First-principles data

Formula & Symmetry & Case & Functional & Remark & Result & experimental value \\
\hline
Eu6CdIn & P-6m2 & - & PET-OMat-S (machine-learned potential) & - & lowest Γ-point phonon frequency excluding acoustic modes (imaginary reported as negative) -27.65 cm-1 & - \\
orthorhombic BaSrZr2O6 & Imm2 & +1.2% uniaxial deformation along [001] & SevenNet-l3i5 (machine-learned potential) & - & atomic volume 15.0 Å^3/atom & - \\
monoclinic SnGeSi2O8 & P2/m & - & PBEsol & - & formation energy from the elements -2.11 eV per atom & - \\
Sn5CdO6 & Pmm2 & -1% biaxial strain in the (001) plane & PBE+D3(BJ) & - & atomic volume 16.9 Å^3/atom & - \\
hexagonal GaAgO2 & P63/mmc & using the ScAgO2 cell parameters & r²SCAN & without LO-TO splitting & highest-frequency Γ mode without LO–TO splitting 615 cm-1 & unstrained GaAgO2 (3-layer polytype, R-3m): highest zone-centre phonon 674 cm⁻¹ (powder, Raman) \\
orthorhombic indium monoiodide & Cmcm & under 1.5 GPa & r²SCAN & - & maximum distance from I to its first-shell neighbors 3.401 Å; ΔV/V_0 -7.508 % & - \\
rhombohedral Ga5AlN6 & R3 & - & r2SCAN+D3(BJ) & doubtful: it includes the strain energy of another functional's geometry & formation energy from the elements -0.82 eV per atom & - \\
rhombohedral In7P6As & R3m & (0001) in-plane biaxial strain of +0.8% & PBEsol & - & calculated minimum direct band gap 0.254 eV & - \\
trigonal VSn3S7Se & P3m1 & (0001) in-plane biaxial strain of -1% & r²SCAN & - & magnetic moment 0.09 Bohr magnetons per atom & - \\
orthorhombic platinum digermanide & Pnnm & - & PBEsol & - & formation energy from the elements -0.39 eV per atom & - \\
MgPbS2 & R3m & - & WC & without LO-TO splitting & highest-frequency Γ mode without LO–TO splitting 323 cm-1 & - \\
orthorhombic Hf3ZrO8 & Amm2 & (001) in-plane biaxial strain of +0.75% & PBE & - & atomic volume 11.4 Å^3/atom & - \\